HgAl2SiO6 (space group P-3m1, No. 164) / rSCAN / hole mass (harmonic mean over directions) 1.430 m_e
tetragonal lead titanate, +2.4% biaxial strain parallel to (001) / PBEsol / volume 12.6 Å³ per atom [lab value: unstrained PbTiO3 (P4mm): volume = 12.63 Å³/atom (diffraction)]
ordered Mg0.25Zn0.75O (space group P3m1, No. 156), +1% biaxial strain parallel to (11-20) / PBEsol / mean electron effective mass 0.19 electron masses
Sc2GaAl2N5 (space group R-3m, No. 166) / LDA / formation energy -1.64 eV per atom
ordered W0.75Mo0.25Se2 (space group Pmm2, No. 25), ε_[010] = -1.5%, uniaxial / GFN1-xTB (tight binding) / mean electron effective mass 0.66 electron masses
HfPtS4 (space group P2/m) / PBE0+D3(BJ) / calculated smallest direct gap 2.535 eV
TiRuIrAl (space group P4mm, No. 99) / PET-OMat-S (machine-learned potential) / shear modulus (Hill average) 108.4 GPa / Young's modulus (Hill average) 278.2 GPa / elastic constant C11 333.2 GPa / elastic constant C12 167.6 GPa / elastic constant C13 132.1 GPa / elastic constant C33 391.9 GPa
Sc3BiO6 (space group R3), R3 order with 50% unlike pairs / MACE-MPA-0 (machine-learned potential) / volume 13.1 Å³ per atom
iron monosilicide (space group P6_3/mmc, No. 194), NiAs-type starting geometry / TPSS (remark: doubtful) / net magnetic moment 0.51 μB per atom [lab value: FeSi (phase not stated): saturation moment per atom = 0.1 μB (5 K, disordered alloy, per Fe atom, magnetisation measurements)]
Al2PBr (space group R-3m, No. 166) / r2SCAN / density of states within about 0.2 eV of the Fermi level 0.404 states/eV per atom
WTi3Se5TeS2 (space group P3m1, No. 156), +4.5% shear, axes [1-100] and [0001] / r²SCAN+rVV10 (remark: doubtful: it includes the strain energy of another functional's geometry) / energy relative to the unstrained cell 0.734 meV/atom
delta′-dititanium nitride, -0.8% biaxial strain parallel to (001) / PET-MAD-S 1.6 (machine-learned potential) / volume 12.4 Å³ per atom [lab value: unstrained Ti2N (I41/amd): volume = 12.58 Å³/atom (diffraction)]
MgPb2S2Se (space group Imm2, No. 44) / PBEsol / longest distance from Mg to its first shell of neighbours 2.939 Å
Ga2AlP3 (space group P3m1, No. 156) / PBE / calculated smallest direct gap 1.760 eV
manganese selenide (space group P6_3/mmc, No. 194), ε_[0001] = +1%, uniaxial / LDA / net magnetic moment 0.00 μB per atom
Cs3Rb3CoO4 (space group P63mc) / PBE+U / formation energy -1.16 eV per atom
K2TaNbO6 (space group P4/mmm) / LDA / formation energy -3.01 eV per atom
RuNi5Cu2Al8 (space group Cmmm, No. 65) / PET-OMat-S (machine-learned potential) / lowest optical phonon at the zone centre (negative if imaginary) 46.22 cm⁻¹
ordered Zr0.5Ti0.5O2 (space group Cmmm, No. 65), +1% biaxial strain parallel to (001) / PBEsol (remark: doubtful) / mean electron effective mass 0.89 electron masses
YGa2AlN4 (space group Pm), +1.6% biaxial strain in the (001) plane / PBEsol / longest distance from Y to its first shell of neighbours 2.291 Å / strain normal to the (001) plane -1.371 %
ordered Si0.5Ge0.5 (space group P-3m1, No. 164), +4.5% biaxial strain parallel to (0001) / PBE / volume 23.8 Å³ per atom
Ti2HfCN2 (space group P-3m1, No. 164) / PET-OMat-S (machine-learned potential) / shear modulus (Hill average) 164.8 GPa / Young's modulus (Hill average) 404.5 GPa / elastic constant C11 464.1 GPa / elastic constant C12 137.7 GPa / elastic constant C13 142.8 GPa / elastic constant C33 448.9 GPa
ordered Ga0.5Al0.5N (space group P3m1, No. 156) / PBE / volume 11.2 Å³ per atom
TaWMo3P5 (space group P3m1), -2.4% biaxial strain in the (10-10) plane / optB88-vdW / density of states within about 0.2 eV of the Fermi level 0.400 states/eV per atom
TiTaCo6 (space group P4/mmm, No. 123), ε_[100] = +1.2%, uniaxial / PBE / density of states within about 0.2 eV of the Fermi level 1.022 states/eV per atom
LuTaPtZn (space group P4mm, No. 99) / PBEsol / formation energy -0.40 eV per atom
Sc8AlBN10 (space group R-3m) / PBE / formation energy -1.44 eV per atom
VSnPtSe6 (space group P3m1, No. 156), ε_[11-20] = +1.5%, uniaxial / r²SCAN+rVV10 / density of states within about 0.2 eV of the Fermi level 0.257 states/eV per atom / spin polarisation near the Fermi level 63.56 % / largest spin moment on one atom 1.656 μB
InGaSeTe (space group R3m, No. 160), +2.4% biaxial strain parallel to (0001) / RPBE+D3 / calculated band gap 0.16 eV
SrBaDySbO6 (space group F-43m, No. 216) / PBE / volume 15.2 Å³ per atom
ZnSiTe3, sheet / PBEsol (remark: doubtful) / work function 4.77 eV
spinel nickel germanate / PBEsol / lattice constant a 8.200 Å / density 6.121 g/cm³ / mean distance to the nearest neighbour 1.866 Å / shortest distance from Ge to its first shell of neighbours 1.797 Å / longest distance from Ge to its first shell of neighbours 1.797 Å [lab value: a = 8.218 Å (powder XRD)]